First-principles data

| formula | symmetry | case | method | remark | result | expt. |
|---|---|---|---|---|---|---|
| Cu$_{2}$OSe | Cc, no. 9 | - | PBEsol | - | electronic density of states near the Fermi level (within about 0.2 eV) 0.784 states/eV per atom | - |
| Sr$_{2}$NCl | P6$_{3}$/mmc, no. 194 | - | r2SCAN | without LO-TO splitting | highest optical phonon frequency at Γ 453 cm-1 | - |
| AlNiLa | P-62m, no. 189 | - | LDA | - | calculated bandgap energy 0.0 eV | AlNiLa (phase not stated): band gap = 0 eV (a metal, no gap) |
| MgGa2SeSTe2 | P1 | - | MACE-MPA-0 (machine-learned potential) | - | average volume per atom 29 Å³/atom | - |
| Fe2Co2Al | R-3m | - | PET-OMat-S (machine-learned potential) | - | lowest Γ-point phonon frequency excluding acoustic modes (imaginary reported as negative) 197.6 cm-1 | - |
| ordered Al$_{0.5}$In$_{0.5}$F$_{2}$ | C2/c, no. 15 | - | HSE06 | doubtful | formation energy per atom -3.0 eV atom⁻¹ | - |
| rock-salt InN | - | - | PBEsol | - | average volume per atom 13 Å³/atom | InN (P63mc): volume = 15.39 Å³/atom (diffraction) |
| ordered AlP$_{0.5}$As$_{0.5}$ | P-4m2, no. 115 | - | HSE06 | - | calculated lowest direct bandgap 2.160 eV | - |
| AgLi$_{2}$SbS$_{4}$ | I-42m, no. 121 | - | r2SCAN | - | D$_{calc}$ 3.450 g/cm3; average distance from each atom to its closest neighbor 2.401 Å; lattice constant a 5.750 Å; unit-cell parameter c 10.82 Å; average of the 4 shortest interatomic distances from the Sb site 2.357 Å | - |
| Mo$_{5}$NbW$_{2}$ | C2/m, no. 12 | - | r2SCAN | - | λ$_{ep}$ 0.288; mean free path l$_{e}$ of conduction electrons at 300 K 17.88 nm | - |
| Hf2W3Pt | R-3m | - | HSE06 | - | electronic density of states near the Fermi level (within about 0.2 eV) 0.603 states/eV per atom; G$_{H}$ 93.05 GPa; Young's modulus (Voigt–Reuss–Hill average) 246.6 GPa; elastic stiffness c11 377.5 GPa; elastic stiffness c12 187.8 GPa; elastic stiffness c13 141.6 GPa | - |
| Ar | Pm-3n, no. 223 | under an applied pressure of 3 GPa | HSE06+D3 | doubtful: two programs disagree under rVV10 | lowest Γ-point phonon frequency excluding acoustic modes (imaginary reported as negative) 45.04 cm-1 | - |
| HfGaS | P4/nmm | - | LDA+SOC | - | electronic density of states near the Fermi level (within about 0.2 eV) 0.392 states/eV per atom | - |
| TiW$_{2}$Ta | Imm2, no. 44 | - | PBEsol | - | bulk elastic modulus 227 GPa | - |
| SnAlNaS$_{4}$ | I-4, no. 82 | - | HSE06 | - | formation energy per atom -1.0 eV atom⁻¹ | - |
| Na2MnSnCl6 | R3 | cell parameters taken from Na2MnSnBr6 | HISS | - | calculated bandgap energy 4.4 eV | - |
| La2NSeF | C2/m | - | r2SCAN | - | effective mass of electrons 1.04 m₀ | - |
| Pb$_{2}$BaS$_{3}$ | P-3m1, no. 164 | - | HSE06 | - | calculated lowest direct bandgap 1.858 eV | - |
| YLiBr$_{4}$ | C2/m, no. 12 | - | rVV10 | - | bulk elastic modulus 18 GPa | - |
| GeS$_{2}$ | P3$_{1}$21, no. 152 | (0001)-plane biaxial strain: +1.5%, cell clamped out of plane | HISS | - | calculated lowest direct bandgap 3.655 eV; ΔE vs. the undeformed cell 2.187 meV atom⁻¹; average of the two in-plane principal stresses (tension taken as positive) 0.995 GPa | - |
| Zn$_{4}$AuZr | P6/mmm, no. 191 | - | r2SCAN | - | electronic density of states near the Fermi level (within about 0.2 eV) 0.381 states/eV per atom | - |
| monoclinic InSe | C2/m | - | HSE06+D3(BJ) | - | calculated bandgap energy 1.4 eV | InSe (γ): band gap = 1.25 eV (direct, bulk) |
| Zr2Ni2Ga | Cmmm | - | PBEsol | - | lowest Γ-point phonon frequency excluding acoustic modes (imaginary reported as negative) 102.2 cm-1 | - |
| LuClI$_{2}$ | P2$_{1}$/m, no. 11 | - | PET-OMat-S+D3(BJ) (machine-learned potential) | - | bulk elastic modulus 16 GPa | - |
| CdAs$_{2}$O$_{6}$ | P-31m, no. 162 | lattice parameters set to MgAs$_{2}$O$_{6}$ values | r2SCAN | - | calculated bandgap energy 3.5 eV | - |
| AuSr$_{2}$P | R3m, no. 160 | - | PBEsol | - | formation energy per atom -0.8 eV atom⁻¹ | - |
| HfCaNa$_{2}$Te$_{4}$ | P2/m, no. 10 | - | r2SCAN | - | formation energy per atom -1.3 eV atom⁻¹ | - |
| InGa4P2As3 | I-4m2 | - | MACE-MPA-0 (machine-learned potential) | - | elastic stiffness c44 46.98 GPa; isotropic Poisson ratio (VRH) 0.281; Vickers hardness predicted by an empirical model 5.210 GPa; speed of sound (longitudinal, polycrystalline) 4.878 km/s; isotropic aggregate V$_{S}$ 2.691 km/s; Debye temperature (elastic) 310.8 K | - |
| VLuN$_{2}$ | P6$_{3}$/mmc, no. 194 | - | HSE06 | - | formation energy per atom -1.4 eV atom⁻¹ | - |
| Mg$_{3}$PI$_{3}$ | Pm, no. 6 | - | r2SCAN | - | D$_{calc}$ 3.314 g/cm3; average distance from each atom to its closest neighbor 2.610 Å; lattice constant a 7.205 Å; length of lattice vector b 4.386 Å; unit-cell parameter c 7.684 Å; β (conventional cell) 90.10 deg | - |
| Rh$_{2}$IrTe$_{3}$S$_{6}$ | C2/m, no. 12 | - | r2SCAN | - | formation energy per atom -0.3 eV atom⁻¹ | - |
| MoRu2Ag | P4/mmm | - | HISS+SOC | - | calculated bandgap energy 0.0 eV | - |